Simulation summary

In experiments on unstrained BaZrO3 (cubic perovskite, Pm-3m), the highest zone-centre phonon is 516 cm⁻¹ (single crystal, infrared reflectivity with Kramers-Kronig analysis). cubic BaZrO3 (space group Pm-3m) (+2.4% biaxial strain in the (110) plane, other dimensions held) was studied in PET-MAD-S 1.6+D3(BJ) (machine-learned potential) (remark: without LO-TO splitting), where its highest phonon wavenumber at q = 0 (without LO–TO splitting) equals 453 1/cm.
Experiment gives unstrained CoSi (B20 cubic, P213) a highest zone-centre phonon of 423.4 cm⁻¹ (single crystal, 40 K, inelastic neutron scattering). Within PBE, B20 CoSi (space group P213) (+2% uniaxial strain along [001], other dimensions held) (remark: without LO-TO splitting) is found to have a highest phonon wavenumber at q = 0 (without LO–TO splitting) of 413 1/cm.
CoFe (space group P-6m2) (-1% biaxial strain in the (0001) plane) was studied in SevenNet-l3i5 (machine-learned potential) (remark: without LO-TO splitting), where its highest phonon wavenumber at q = 0 (without LO–TO splitting) equals 296 1/cm.
rutile NbO2 (space group P42/mnm) was studied in MACE-MPA-0 (machine-learned potential) (remark: without LO-TO splitting), where its highest phonon wavenumber at q = 0 (without LO–TO splitting) equals 534 1/cm.
Na1 O3 Ta1 (space group R3c) was studied in PBEsol (remark: without LO-TO splitting), where its highest phonon wavenumber at q = 0 (without LO–TO splitting) equals 943 1/cm.
Within PBE, Ge2 La1 Pd2 (space group I4/mmm) (at 4 GPa) (remark: without LO-TO splitting) is found to have a highest phonon wavenumber at q = 0 (without LO–TO splitting) of 235 1/cm.
Within Stillinger-Weber (force field), Cd1 Hg1 S4 Zn2 (space group Cm) (remark: without LO-TO splitting) is found to have a highest phonon wavenumber at q = 0 (without LO–TO splitting) of 450 1/cm.
Within PBEsol, an isolated sheet of Ge1 S1 Se1 (isotropic in-plane strain of +2%) (remark: without LO-TO splitting) is found to have a highest phonon wavenumber at q = 0 (without LO–TO splitting) of 364 1/cm.
Within PET-OMat-S (machine-learned potential), Ag1 Ba2 Sb1 (space group Fm-3m) (remark: without LO-TO splitting) is found to have a highest phonon wavenumber at q = 0 (without LO–TO splitting) of 86 1/cm.
Within Stillinger-Weber (force field), Hg2 Te3 Zn1 (space group Imm2) (+1.5% isotropic strain within the (010) plane) (remark: without LO-TO splitting) is found to have a highest phonon wavenumber at q = 0 (without LO–TO splitting) of 255 1/cm.
SrPbCl4 (space group R-3m) (+4.5% uniaxial strain along [11-20], other dimensions held) was studied in PBE (remark: without LO-TO splitting), where its highest phonon wavenumber at q = 0 (without LO–TO splitting) equals 167 1/cm.
Within SevenNet-0+D3(BJ) (machine-learned potential), Mo1 Se2 Te2 W1 (space group P-6m2) (remark: without LO-TO splitting) is found to have a highest phonon wavenumber at q = 0 (without LO–TO splitting) of 339 1/cm.
Ca1 N2 (space group I4/mmm) was studied in r²SCAN (remark: without LO-TO splitting), where its highest phonon wavenumber at q = 0 (without LO–TO splitting) equals 1587 1/cm.
Fe3 Rh1 (space group Fm-3m) was studied in PBEsol (remark: without LO-TO splitting), where its highest phonon wavenumber at q = 0 (without LO–TO splitting) equals 248 1/cm.
Br2 K1 P1 Ti1 (space group P-6m2) was studied in PBEsol (remark: without LO-TO splitting), where its highest phonon wavenumber at q = 0 (without LO–TO splitting) equals 330 1/cm.
In experiments on GaAs (P63mc), the highest zone-centre phonon is 267 cm⁻¹ (nanostructure, Raman scattering at room temperature). Within r²SCAN, wurtzite GaAs (space group P63mc) (remark: without LO-TO splitting) is found to have a highest phonon wavenumber at q = 0 (without LO–TO splitting) of 271 1/cm.
Ge2 Se1 Sn1 Te2 (space group P3m1) was studied in MACE-MPA-0 (machine-learned potential) (remark: without LO-TO splitting), where its highest phonon wavenumber at q = 0 (without LO–TO splitting) equals 183 1/cm.
Within PBEsol, Hf1 O4 Zr1 (space group Cmmm) (remark: without LO-TO splitting) is found to have a highest phonon wavenumber at q = 0 (without LO–TO splitting) of 784 1/cm.
Within MACE-MPA-0 (machine-learned potential), B3 N2 P1 (space group Imm2) (shear strain of +1.5% between the [001] and [100] directions) (remark: without LO-TO splitting) is found to have a highest phonon wavenumber at q = 0 (without LO–TO splitting) of 687 1/cm.
Cl3 Cu1 In2 (space group P-3m1) was studied in PET-OMat-S (machine-learned potential) (remark: doubtful: it relaxed to a cell whose proportions differ from the given one's by over 8%; without LO-TO splitting), where its highest phonon wavenumber at q = 0 (without LO–TO splitting) equals 196 1/cm.
Within SevenNet-0 (machine-learned potential), As2 Ga3 P1 (space group P3m1) (remark: without LO-TO splitting) is found to have a highest phonon wavenumber at q = 0 (without LO–TO splitting) of 340 1/cm.
Within PBEsol, Ti2CSn MAX phase (space group P63/mmc) (+1.6% isotropic strain within the (0001) plane) (remark: without LO-TO splitting) is found to have a highest phonon wavenumber at q = 0 (without LO–TO splitting) of 607 1/cm.
Within PBE, ScSb (space group Fm-3m) (on the lattice of ScAs) (remark: without LO-TO splitting) is found to have a highest phonon wavenumber at q = 0 (without LO–TO splitting) of 298 1/cm.
κ-Co3AlC (space group Pm-3m) was studied in SevenNet-l3i5 (machine-learned potential) (remark: without LO-TO splitting), where its highest phonon wavenumber at q = 0 (without LO–TO splitting) equals 552 1/cm.